We ran DFT-HSE06 on indium monosulfide in Pnnm and found that its computed VBM–CBM gap is 2.2 eV. As measured, InS (Pnnm) has a band gap of 1.9 eV (single crystal, 300 K, optical measurements).
We ran r2SCAN+D3(BJ) on trigonal Se in P3121 (at 4 GPa) and found that its computed VBM–CBM gap is 0.5 eV. As measured, Se (P3121) at ambient pressure has a band gap of 1.8 eV (0 K).
When NaLiIn2Te4 in I-4 is calculated with DFT-HSE06, the computed VBM–CBM gap is 2.2 eV.
When K5ClI4 in Immm is calculated with DFT-HSE06, the computed VBM–CBM gap is 4.8 eV.
When In2Ga2AsP2Sb in P2 (under biaxial strain of +2% in the (100) plane) is calculated with DFT-HSE06, the computed VBM–CBM gap is 0.4 eV.
When MoWOF8 in Cm is calculated with rVV10 (remark: doubtful: the cells may be in different spin or electronic states, so their differences needn't come from the stated change), the computed VBM–CBM gap is 0.5 eV.
When Ga2AlP3 in I-4m2 is calculated with TASK, the computed VBM–CBM gap is 2.5 eV.
We ran B1WC on MgZnPb2Br8 in C2/m and found that its computed VBM–CBM gap is 3.6 eV.
When ceria (CeO2) in Fm-3m is calculated with DFT (LDA), the computed VBM–CBM gap is 1.9 eV. In experiments on it, the band gap is 3.2 eV (bulk).
When Cs2SnCl2Br2 in I4/mmm is calculated with DFT-HSE06, the computed VBM–CBM gap is 2.1 eV.
When Cs2ZrBr5I in I4mm is calculated with DD-RSH-CAM, the computed VBM–CBM gap is 4.9 eV.
When ferrous oxide in Cmc21 (lattice fixed to that of MnO) is calculated with DFT-PBEsol, the computed VBM–CBM gap is 0.0 eV.
We ran DFT-PBEsol on LuHfN in P-6m2 and found that its computed VBM–CBM gap is 0.0 eV.
When Zr2Pt2GaSb in I-42d (under an applied pressure of 1 GPa) is calculated with SCAN0, the computed VBM–CBM gap is 2.3 eV.
When CuAu-ordered GaAlAs2 in P-4m2 (under biaxial strain of -1.5% in the (100) plane) is calculated with DD-r2SCANH, the computed VBM–CBM gap is 1.8 eV.
When Ag2Al in C2/m is calculated with DFT-HSE06, the computed VBM–CBM gap is 0.0 eV.
When Sr2AsCl in R-3m is calculated with DFT-HSE06, the computed VBM–CBM gap is 2.0 eV.
When LaRuAsO in P4/nmm is calculated with DFT-HSE06, the computed VBM–CBM gap is 0.0 eV.
When SrCu3O4 in Cmmm (-0.5% [010] uniaxial strain) is calculated with DFT-PBEsol, the computed VBM–CBM gap is 0.0 eV.
We ran DFT (LDA) on ZnCdC2N4 in R-3m (1 + 1 superlattice) and found that its computed VBM–CBM gap is 2.2 eV.
When Sc2Ni5RhB4 in Cmmm is calculated with DFT-HSE06, the computed VBM–CBM gap is 0.0 eV.
When strontium yttrium niobate in C2/m (lattice fixed to that of Sr2ScNbO6) is calculated with vdW-DF-cx, the computed VBM–CBM gap is 3.4 eV. In the lab, unstrained Sr2YNbO6 (P21/c) shows a band gap of 3.9 eV (powder, diffuse reflectance).
When double perovskite Ba2CdWO6 in Fm-3m is calculated with HSEsol, the computed VBM–CBM gap is 4.5 eV.
When MgBeGe2P4 in I-4 is calculated with DFT-HSE06, the computed VBM–CBM gap is 2.0 eV.